First-principles data

Calculations on the Ag1 Au1 O2(100) surface (space group C2/m, No. 12) with r²SCAN+rVV10 yield an ionization energy of 5.7 eV.

Calculations on O6 Pb1 Sn1 Ti2 (space group P-1, No. 2) with r²SCAN+rVV10 yield a net magnetic moment μ of 0.0 μB/atom.

With r2SCAN meta-GGA, we obtain for As1 Nb1 S1 Se1 (space group R-3m, No. 166) (remark: the magnetic order is undecided) a net magnetic moment μ of 0.2 μB/atom.

Calculations on the (310) surface of cubic perovskite SrTaO3 (space group Pm-3m) with r2SCAN meta-GGA yield a surface energy σ of 1.2 J/m^2.

Calculations on Au1 Y1 (space group Cmcm, No. 63) (non-spin-polarized) with r²SCAN+rVV10 yield a volume of 23 Å3/atom. In experiments on Au1 Y1 (Pm-3m), the volume is 22.54 Å³/atom (diffraction).

Calculations on F6 Pb1 Th1 (space group P-6m2, No. 187) with r²SCAN+rVV10 yield a D_calc of 8.21 g/cc, a signed distance to the hull of all other phases (positive above) of 36 meV/atom and a cohesive energy of the solid of 5.58 eV atom⁻¹.

With r2SCAN meta-GGA, we obtain for Na2 O6 Te1 Ti1 (space group P-31c, No. 163) a weighted surface energy γ̄ (Wulff shape) of 0.54 J/m^2, a Wulff area fraction of the main facet family of 51 %, a flatness of the equilibrium crystal habit of 2.93, a particle elongation (Gibbs–Wulff construction) of 1, a sphericity of the equilibrium crystal shape of 0.78 and a 5 nm particle formation energy of -2.047 eV atom⁻¹.

Calculations on the (110) surface of A15 Mo3Ge (space group Pm-3n) with r2SCAN meta-GGA yield a surface energy σ of 2.5 J/m^2.

Calculations on Bi2 Cs1 F7 (space group Immm, No. 71) with r2SCAN meta-GGA yield a formation enthalpy of -2.7 eV atom⁻¹.

Calculations on C6 Cs1 (space group P6_3/mmc, No. 194) with r²SCAN+rVV10 yield a volume of 13 Å3/atom.

Calculations on C1 Ca3 N2 S2 (space group P-3m1, No. 164) with r²SCAN+U, scaled to measurement yield a r2SCAN+U-derived photon energy of Mn(II) emission of 2.07 eV.

Calculations on Pt2 Si2 Y1 (space group C2/m, No. 12) with DFT (PBEsol) yield a net magnetic moment μ of 0.0 μB/atom.

Calculations on Pd2 Sm1 Y2 (space group R-3, No. 148) with r2SCAN meta-GGA yield a formation enthalpy of -0.7 eV atom⁻¹.

With DFT (PBE), we obtain for Nb2 Ni3 Pt10 (space group C2/m, No. 12) a volume of 15 Å3/atom.

Calculations on Ni8 Zr11 (space group Immm, No. 71) with r2SCAN meta-GGA yield a formation enthalpy of -0.3 eV atom⁻¹.

Calculations on Ir1 Nd1 Si3 (space group I4mm, No. 107) with r2SCAN meta-GGA yield a D_calc of 7.90 g/cc, a signed distance to the hull of all other phases (positive above) of -39 meV/atom and a density of states at the Fermi level of 0.28 per eV per atom.